Calculated properties

Formula  Space group  Theory  Remark  Result  experiment
InPd$_{2}$Sc$_{2}$  No. 127  DFT (r2SCAN)  -  density 7.31 g/cm³; energy above competing phases -16 meV/atom; cohesive energy 4.60 eV/atom; states at Fermi level 0.43 per eV per atom  -
Au$_{2}$SrBr$_{8}$  No. 12  rev-vdW-DF2  -  formation energy -0.6 eV per atom  -
La(OH)$_{3}$·H$_{2}$O  No. 1  r2SCAN+D4  -  volume 10 Å³ per atom  -
MoLaO$_{4}$Cl  No. 7  hybrid DFT (HSE06)  -  calculated least direct gap 4.14 eV  -
CuZnI3  Cm, No. 8  r2SCAN+rVV10  -  volume 32 Å³ per atom  -
NiZnF$_{5}$  No. 15  r2SCAN+U  -  formation energy -2.1 eV per atom  -
Tc$_{2}$Lu$_{2}$O$_{7}$  No. 227  DFT (r2SCAN)  -  net magnetic moment 0.0 μB per atom  -
baddeleyite-type NbON  P21/c  r2SCANh  -  calculated least direct gap 2.82 eV; density 6.40 g/cm³; energy above competing phases -69 meV/atom  NbON (P21/c): band gap = 2.1 eV (film)
YTlTe$_{2}$  No. 166  r2SCAN+rVV10  -  formation energy -1.2 eV per atom  -
Mn$_{6}$Th$_{4}$Ge$_{4}$C$_{3}$  No. 47  DFT (r2SCAN)  the magnetic order is undecided  largest atomic moment 3.72 μB; magnetisation 0.02 T; size of the spin polarisation at Fermi level 6 %; lead of parallel spins over the best other order -196 meV per magnetic atom  -
KCuFe2S4  I-4m2  DFT (r2SCAN)  -  density 3.51 g/cm³; energy above competing phases 32 meV/atom; cohesive energy 4.00 eV/atom  -
Pd$_{2}$Ir$_{9}$Re$_{4}$Nb$_{5}$  No. 123  DFT (r2SCAN)  -  formation energy -0.4 eV per atom  -